| Formula | Space group | System | Theory | Theoretical bandgap [eV] | measured |
|---|---|---|---|---|---|
| VAu4 | I4/mmm, No. 139 | - | HSE03 | 0.00 | - |
| EuTi2Ir2 | I4/mmm, No. 139 | - | r2SCAN+SOC | 0.00 | - |
| TaAu2Cu | P4mm, No. 99 | - | GGA-PBEsol | 0.00 | - |
| GaAl3N4 | Amm2 | +2% uniaxial strain along [100], other dimensions held | DD-RSH-CAM | 5.18 | GaAl3N4 (alloy, P63mc): band gap = 5.2 eV (film, doped, 295 K, photoluminescence) |
| CsNaPH | P3m1, No. 156 | pressurized to 3 GPa | optB88-vdW | 1.46 | - |
| Sn7C | Pm, No. 6 | - | HSE06 | 0.00 | - |
| C2F4 | P2_1/c, No. 14 | pressurized to 2 GPa | HSE06+D3 | 6.74 | - |
| YFe2Ge2 | I4/mmm, No. 139 | - | r2SCAN+SOC | 0.00 | band gap = 0 eV (a metal, no gap) |
| GaAlBN3 | Imm2 | - | GGA-PBEsol | 2.85 | - |
| Pb2SnSTe2 | Imm2, No. 44 | - | HSE12 | 0.67 | - |
| MgYPt4 | F-43m, No. 216 | - | HSEsol | 0.00 | - |
| Ta2Pb | I4/mmm, No. 139 | biaxial ε_∥ = -3.6%, (110) plane | M06-SX | 0.00 | - |
| beta-KrF2 | - | - | DD-PBE0 | 7.26 | - |
| Y2IrAuC | P4/mmm | - | vdW-DF-cx | 0.00 | - |
| Cu2ZnGeTe4 | I-42m | - | HSE06 | 0.49 | - |
| Zr6GaGe | P-6m2, No. 187 | - | vdW-DF-cx | 0.00 | - |
| W2TiSiC4 | P3m1, No. 156 | biaxial ε_∥ = +1%, (0001) plane | PBEsol+DMFT | 0.00 | - |
| Cd5STe4 | R3m, No. 160 | - | HSE03+SOC | 0.66 | - |
| InGaAlAs3 | P6_3mc, No. 186 | - | HSE06 | 0.94 | - |
| LaZnIn2 | P4/mmm | - | HISS | 0.00 | - |
| Bi3Sb2Te | P-3m1, No. 164 | - | HSE06 | 0.00 | - |
| Al2BP3 | P3m1 | -1% biaxial strain in the (0001) plane | HSE06 | 1.67 | - |
| hexagonal La2O3 | P-3m1, No. 164 | - | DD-r2SCANH | 5.97 | band gap = 6.0 eV (indirect, approximate) |
| CdIn2S2Se2 | C2, No. 5 | - | r2SCANh | 2.19 | CdIn2S2Se2 (phase not stated): band gap = 1.95 eV (298 K) |